Within HSE06+D3, monoclinic C2H6Hg in P2_1/c, no. 14 is found to have an atomic volume of 11.3 Å3/atom.

Within r2SCAN, BeCd3SeTe3 in Amm2 is found to have an atomic volume of 30.3 Å3/atom.

antiperovskite Sr3SnO in Pm-3m was studied in LDA, where its atomic volume equals 25.5 Å3/atom.

Within HSE06, rhombohedral magnesium nickel antimonide (MgNi4Sb2) in R-3m, no. 166 (remark: doubtful: it relaxed to a cell whose proportions differ from the given one's by over 8%) is found to have an atomic volume of 15.6 Å3/atom.

tetragonal yttrium iron iridium silicide (YFeIrSi2) in I-4m2, no. 119 (biaxially strained by -2% in the (001) plane) was studied in r2SCAN, where its atomic volume equals 15.3 Å3/atom.

Within r2SCAN, trigonal Co2Ga3 intermetallic in P-3m1, no. 164 (uniaxial strain ε = -1% along [0001]) is found to have an atomic volume of 13.3 Å3/atom.

Within vdW-DF3-opt2, rhombohedral HfOBr2 in R3m, no. 160 (at 0.5 GPa) is found to have an atomic volume of 20.1 Å3/atom.

monoclinic CrNi5C2N2 in Cm, no. 8 was studied in PBEsol, where its atomic volume equals 8.5 Å3/atom.

orthorhombic silver zinc gallium sulfide (AgZn2GaS4) in Ama2, no. 40 was studied in PBEsol, where its atomic volume equals 20.2 Å3/atom.

orthorhombic LaNi intermetallic in Cmcm, no. 63 was studied in PBEsol, where its atomic volume equals 21.7 Å3/atom.

tetragonal copper nickel oxide (CuNiO2) in I4_122, no. 98 (biaxially strained by +3% in the (100) plane) was studied in PBEsol, where its atomic volume equals 10.2 Å3/atom.

cubic WRuCo4 intermetallic in F-43m, no. 216 was studied in LDA (remark: doubtful), where its atomic volume equals 11.1 Å3/atom.

As measured, Sc2Si2O7 (C2/m) has a volume of 11.47 Å³/atom (diffraction). pyrochlore Sc2Si2O7 in Fd-3m was studied in PBEsol, where its atomic volume equals 9.1 Å3/atom.

Measurements on ScCo2Sn (Fm-3m) find a volume of 14.81 Å³/atom (diffraction). ScCo2Sn in P4/mmm (P4/mmm order with 67% unlike pairs) was studied in r2SCAN (remark: doubtful), where its atomic volume equals 15.0 Å3/atom.

tetragonal In2NP in P4/nmm, no. 129 (at 2 GPa) was studied in vdW-DF, where its atomic volume equals 19.4 Å3/atom.

tetragonal uranium gold antimonide (UAuSb2) in P4/nmm, no. 129 (biaxially strained by +1% in the (001) plane) was studied in PBEsol, where its atomic volume equals 23.0 Å3/atom.

Within r2SCAN, orthorhombic cadmium calcium oxide (Cd3CaO4) in Cmmm, no. 65 (biaxially strained by +1% in the (001) plane) is found to have an atomic volume of 13.5 Å3/atom.

trigonal FePb2C6N6 in P-3, no. 147 was studied in rVV10, where its atomic volume equals 16.2 Å3/atom.

monoclinic Al3AsSeS2 in Cm, no. 8 was studied in r2SCAN+rVV10, where its atomic volume equals 20.7 Å3/atom.

tetragonal copper mercury titanium sulfide (Cu2HgTiS4) in I-42m, no. 121 (uniaxial strain ε = +0.75% along [100]) was studied in HSE06, where its atomic volume equals 20.4 Å3/atom.

orthorhombic Fe5Ni7 intermetallic in Cmmm, no. 65 was studied in MACE-MPA-0 (machine-learned potential), where its atomic volume equals 11.4 Å3/atom.

tetragonal Pt4GeSi in P4/mmm, no. 123 was studied in PBEsol, where its atomic volume equals 15.9 Å3/atom.

Within rev-vdW-DF2, monoclinic tin platinum sulfide (Sn2PtS6) in C2/m, no. 12 (biaxially strained by -1% in the (001) plane) is found to have an atomic volume of 21.3 Å3/atom.

tetragonal LaPbO2Br in I4mm, no. 107 was studied in revTPSS, where its atomic volume equals 22.0 Å3/atom.

Within MACE-MPA-0+D3(BJ) (machine-learned potential), tetragonal lithium magnesium cadmium antimonide (Li2MgCdSb2) in P-4m2, no. 115 is found to have an atomic volume of 23.3 Å3/atom.

Experimentally, Co (Fm-3m) has a volume of 11.17 Å³/atom (diffraction). Within PBEsol, cubic cobalt in Pm-3n, no. 223 is found to have an atomic volume of 10.6 Å3/atom.

orthorhombic InAl4P4Sb in Imm2, no. 44 was studied in PBEsol, where its atomic volume equals 22.9 Å3/atom.

Within HSE06, Sc3SiS2 in Immm is found to have an atomic volume of 18.5 Å3/atom.

Within LDA, monoclinic stannane in C2/c, no. 15 (remark: doubtful: it relaxed to a cell whose proportions differ from the given one's by over 8%) is found to have an atomic volume of 12.5 Å3/atom.

Within PBEsol, tetragonal diiron silicide in P4/mmm, no. 123 (moments aligned ferromagnetically) is found to have an atomic volume of 10.5 Å3/atom.

rhombohedral cadmium mercury zinc sulfide (Cd2HgZnS4) in R3m, no. 160 was studied in PBEsol, where its atomic volume equals 23.5 Å3/atom.

Within HSE06, monoclinic RuAsSe in P2_1, no. 4 (biaxially strained by +3% in the (001) plane) is found to have an atomic volume of 18.1 Å3/atom.